First-principles data

CaCuPt2O6 (C2/m) | r²SCAN+U | shear modulus 73 GPa | Young's modulus 194 GPa
tetragonal Ni2ThSe4 (I4_1/a) | DFT (r2SCAN) | shear modulus 23 GPa | Young's modulus 63 GPa
tetragonal BeInCl2 (P-4m2) | DFT (r2SCAN) | shear modulus 7 GPa | Young's modulus 18 GPa
tetragonal Ti2CoCuSn2 (P-4m2) | DFT (r2SCAN) | shear modulus 70 GPa | Young's modulus 178 GPa
rhombohedral Ba7Hf(BO3)6 (R-3) | DFT (r2SCAN) | shear modulus 31 GPa | Young's modulus 78 GPa
tetragonal ZnSe (P4_2/mnm) | DFT (r2SCAN) | shear modulus 10.8 GPa | Young's modulus 30.5 GPa [experimental value: ZnSe (F-43m): shear modulus = 29.1 GPa, Young's modulus = 71 GPa (Kodak Irtran 4)]
orthorhombic YCu3Sc2S6 (Pnma) | DFT (r2SCAN) | shear modulus 39 GPa | Young's modulus 100 GPa
rhombohedral MgZnNi3O8 (R-3m) | r²SCAN+U | shear modulus 71 GPa | Young's modulus 177 GPa
hexagonal KIrO2 (P6_3/mmc) | DFT (r2SCAN) | shear modulus 78 GPa | Young's modulus 196 GPa
YSc2Zr (R-3m) | DFT (PBEsol) | shear modulus 26 GPa | Young's modulus 68 GPa
monoclinic B4C (Cm) | DFT (r2SCAN) | shear modulus 212 GPa | Young's modulus 495 GPa [experimental value: B4C (R-3m): shear modulus = 199 GPa (ceramic), Young's modulus = 448 GPa (293 K)]
tetragonal ScOI (I4/m) | r²SCAN+rVV10 | shear modulus 17 GPa | Young's modulus 46 GPa
monoclinic Fe2CrTi2O8 (Pc) | r²SCAN+U | shear modulus 85 GPa | Young's modulus 222 GPa
MnTi2GeO6 (R3) | r²SCAN+U | shear modulus 37 GPa | Young's modulus 100 GPa
cubic Zr(SeO3)2 (Pa-3) | r²SCAN+rVV10 | shear modulus 20.4 GPa | Young's modulus 49.6 GPa
rhombohedral Si13C14P (R3) | DFT (r2SCAN) | shear modulus 189 GPa | Young's modulus 445 GPa
rhombohedral Bi2GaAsTe6 (R3) | r²SCAN+rVV10 | shear modulus 14 GPa | Young's modulus 34 GPa
orthorhombic ZrGe2 (Cmcm) | DFT (r2SCAN) | shear modulus 79 GPa | Young's modulus 193 GPa
hexagonal Mg3W2Mo3N10 (P6_3/mmc) | DFT (r2SCAN) | shear modulus 212 GPa | Young's modulus 512 GPa
tetragonal MgAs2P2 (P4_12_12) | r²SCAN+rVV10 | shear modulus 37 GPa | Young's modulus 92 GPa
ilmenite-type ZnGeO3 (R-3) | DFT (r2SCAN) | shear modulus 63 GPa | Young's modulus 170 GPa
monoclinic CoSbTe (P2/m) | DFT (r2SCAN) | shear modulus 65 GPa | Young's modulus 160 GPa
Cs3AlSb2 (P21/c) | r²SCAN+rVV10 | shear modulus 7 GPa | Young's modulus 17 GPa
TlPbCuSiO4 (P21/c) | r²SCAN+U | shear modulus 14 GPa | Young's modulus 35 GPa